Simulation summary

| crystal | space group | system | functional | volume [Å³ per atom] | measured |
|---|---|---|---|---|---|
| gallium titanium oxide Ga3TiO6 | P21/m | - | r2SCAN+U | 11 | - |
| BiZn2Mn2GaTe4 | Imm2 | - | r2SCAN+rVV10 | 30 | - |
| indium titanium oxide In2Ti2O7 | C2/m | - | r²SCAN | 14 | - |
| SiS2 | Fd-3m | - | r2SCAN+rVV10 | 17 | SiS2 (I-42d): volume 21.34 Å³/atom (diffraction) |
| VWSi2 | Immm | - | r²SCAN | 14 | - |
| lanthanum bismuth ruthenium oxide LaBiRuO5 | P-1 | - | r2SCAN+rVV10 | 14 | - |
| zinc tungsten oxide ZnW2O5 | P3m1 | - | r²SCAN | 11 | - |
| strontium molybdenum oxide SrMo2O5 | Cccm | - | r²SCAN | 12 | - |
| LiMn2Si4B24 | P1 | - | r²SCAN | 9 | - |
| K2Zn2O3 | P42/mbc | no spin | r²SCAN | 25 | - |
| copper tantalum niobium oxide Cu2Ta3NbO11 | C2/c | - | r²SCAN | 12 | - |
| Rb2AgO(NO3) | Pmm2 | - | r²SCAN | 19 | - |